Calculated properties

Within PBEsol, ZrTi3Se8 in P-4m2 (+1% biaxial strain in the (100) plane) is found to have a volume of 22.8 Å³ per atom.
Within PET-OMAD-S (machine-learned potential), TaNbSe8 in P422 is found to have a volume of 22.0 Å³ per atom.
Within optB88-vdW, TaMoCN in P3m1 is found to have a volume of 10.8 Å³ per atom.
Sr2TiIrO6 in P4/mmm was studied in LDA, where its volume equals 11.7 Å³ per atom.
Within PBE, ordered Sn1.5Ge0.5C in Imm2 is found to have a volume of 21.6 Å³ per atom.
SrPbTi2O6 in P4/mmm was studied in SevenNet-0 (machine-learned potential), where its volume equals 12.4 Å³ per atom.
Co2AgAl3 in Cm (at p = 3 GPa) was studied in PBE, where its volume equals 13.3 Å³ per atom.
Within PBE, Fe2O3 in R-3c (-1% uniaxial strain along [0001]) is found to have a volume of 8.8 Å³ per atom. Measurements on unstrained Fe2O3 (R-3c) find a volume of 10.04 Å³/atom (diffraction).
ordered Zr0.5Ti0.5S1.5Se0.5 in P3m1 was studied in PBE+D3(BJ), where its volume equals 20.6 Å³ per atom.
rock-salt LiH ([111] axis strained uniaxially by -1.6%) was studied in PBEsol+D3(BJ), where its volume equals 7.2 Å³ per atom. In the lab, unstrained LiH (Fm-3m) shows a volume of 8.16 Å³/atom (diffraction).
Ni2Cu2N in P4/mmm was studied in PBEsol, where its volume equals 10.4 Å³ per atom.
PbSi2CGe2 in P3m1 ((0001) in-plane biaxial strain of -0.8%) was studied in r²SCAN+rVV10, where its volume equals 18.4 Å³ per atom.
vacancy-ordered double perovskite K2SnBr6 in Fm-3m was studied in PBEsol, where its volume equals 32.4 Å³ per atom.
Within PBEsol, CoNi2B3 in Cmcm is found to have a volume of 7.7 Å³ per atom.
Within GFN1-xTB (tight binding), In3BP2As2 in R3m is found to have a volume of 23.4 Å³ per atom.
SrZrN2 in R-3m was studied in PBE, where its volume equals 14.7 Å³ per atom.
Within PBE, B2 RuAl is found to have a volume of 13.5 Å³ per atom. Experiment gives it a volume of 13.39 Å³/atom (diffraction).
W3HfS8 in P-6m2 ((0001) in-plane biaxial strain of -3%) was studied in GFN1-xTB (tight binding), where its volume equals 17.2 Å³ per atom.
Within SevenNet-0 (machine-learned potential), YScAl2N4 in P2/m ((001) in-plane biaxial strain of -1%) is found to have a volume of 10.8 Å³ per atom.
RuPdNi2Si4 in Pm ([010] axis strained uniaxially by +1.5%) was studied in PBEsol, where its volume equals 13.0 Å³ per atom.
SnGe in P-3m1 was studied in GFN1-xTB (tight binding), where its volume equals 28.5 Å³ per atom.
Within PBE, ordered Sn0.75Ge0.25O2 in Cmmm is found to have a volume of 11.8 Å³ per atom.
Within PET-MAD-S 1.6 (machine-learned potential), Ti3MoSi3Ge in Pm ([100] axis strained uniaxially by -3%) is found to have a volume of 14.9 Å³ per atom.
Within MEAM (force field), Pt2Al3 in P-3m1 (-2.4% biaxial strain in the (0001) plane) is found to have a volume of 15.8 Å³ per atom.
ordered BaZr0.5Ti0.5O3 in P4/mmm ([001] axis strained uniaxially by +1%) was studied in r2SCAN, where its volume equals 13.9 Å³ per atom.
Within PET-MAD-S 1.6 (machine-learned potential), MgCu5S3Se3 in P3m1 is found to have a volume of 19.5 Å³ per atom.
Within MACE-MPA-0 (machine-learned potential), Li8SrCdB4O12 in P2/m is found to have a volume of 10.7 Å³ per atom.
CsKPtF6 in F-43m was studied in PET-MAD-S 1.6 (machine-learned potential), where its volume equals 18.4 Å³ per atom.
RbAg4In6 in P-6m2 was studied in PET-OMat-S (machine-learned potential), where its volume equals 25.3 Å³ per atom.
ordered Si0.5Sn0.5 in P3m1 (at p = 4 GPa) was studied in r2SCAN, where its volume equals 25.6 Å³ per atom.
MnP-type NiSi in Pnma was studied in LDA, where its volume equals 11.5 Å³ per atom. Measurements on it find a volume of 12.15 Å³/atom (diffraction).
TlBiS2 in R-3m (at p = 4 GPa) was studied in r2SCAN, where its volume equals 25.4 Å³ per atom. Measurements on TlBiS2 (R-3m) at ambient pressure find a volume of 26.59 Å³/atom (295 K, diffraction).